Calculated properties

According to DFT (r2SCAN), NaIrF₆ in R-3 (remark: doubtful: two programs disagree under PBEsol) has an a of 5.181 angstrom and a lattice parameter c of 14.88 angstrom. When it is measured, a = 5.37, c = 14.7 Å (powder XRD).

According to PET-OMat-S+D3(BJ) (machine-learned potential), HfSnPtSe₆ in R3 (biaxial ε_∥ = +2.4%, (0001) plane) has a volume per atom of 24.0 Å³/atom.

At the HSEsol+SOC level, ZrPtS3Te in P3m1 (+1% biaxial strain in the (0001) plane, other dimensions held) shows a theoretical E_gap of 0.56 eV.

At the SOGGA11 level, Ga₂SbB₂P₅ in Cm (in the Ga₂AlB₂P₅ lattice) shows a mean density of states in a window of roughly ±0.2 eV centred on E_F of 0.257 states/eV per atom.

At the DFT (r2SCAN) level, MgPbS2 in C2/m shows a hole effective mass (harmonic mean over directions) of 0.695 m₀.

At the r2SCAN+SOC level, NiTe in R3m shows a volume per atom of 19.2 Å³/atom. In experiments on NiTe (P63/mmc), the volume is 18.45 Å³/atom (diffraction).

According to DFT (r2SCAN), rhombohedral AlF₃ has a single-crystal elastic constant C44 of 89.20 GPa, a highest Γ-point phonon frequency of the simulation cell of 711.5 cm^-1, a polycrystalline longitudinal sound velocity of 6.556 km s⁻¹, a polycrystalline shear wave velocity of 4.647 km s⁻¹ and a Debye temperature from elastic constants of 680.6 K.

At the hybrid DFT (HSE06) level, MgAgCl₃ in R-3 (ε_biax = +4.5% in the (0001) plane, all other strains zero) shows a theoretical min. direct gap of 4.675 eV.